Calculated properties

| Compound | Symmetry | System | Method | Remark | Atomic volume [Å^3/atom] | lab value |
|---|---|---|---|---|---|---|
| In4Y2O9 | Cm | biaxially strained by -1% in the (001) plane | r²SCAN | - | 12.7 | - |
| Cu5Ru | P4/mmm | - | HSE | - | 12.2 | - |
| barium nickel trioxide | P63mc | biaxially strained by +2% in the (10-10) plane | GGA-PBEsol | - | 13.3 | unstrained BaNiO3 (P63mc): volume 13.20 Å³/atom (diffraction) |
| RuZr2Ge2 | P4/mbm | - | r²SCAN | - | 17.5 | - |
| ZrS3 | Cmcm | +0.5% uniaxial strain along [001] | GFN1-xTB (tight binding) | doubtful: it relaxed to a cell whose proportions differ from the given one's by over 8% | 19.1 | - |
| Hf3In2 | R-3m | at 1 GPa | LDA | - | 20.3 | - |
| CdZn3Se3Te | R3m | - | GGA-PBEsol | - | 25.2 | - |
| Sc5Zr3Mg6 | Amm2 | ordered, space group Amm2, 25% unlike pairs | GGA-PBEsol | - | 22.8 | - |
| BeSiSb2 | Pmm2 | - | r²SCAN | - | 24.7 | - |
| Mo4W2Nb | C2/m | - | GGA-PBEsol | - | 15.7 | - |
| lanthanum monoantimonide | P63/mmc | - | LDA | - | 34.2 | LaSb (Fm-3m): volume 34.17 Å³/atom (diffraction) |
| PbMo3Nb3Ge | R3 | uniaxial strain ∥ [0001]: +1% | GGA-PBEsol | - | 16.7 | - |
| HgZnRb2F6 | Fm-3m | - | rMS-RPBEl | - | 17.4 | - |
| SrMg2Ag2 | I4/mmm | - | MS-PBEl | - | 25.4 | - |
| chalcopyrite magnesium germanium diarsenide | - | - | OFR2 | - | 24.3 | - |
| Ti2Ru4Ni2B | I4/mmm | - | HSE | - | 12.4 | - |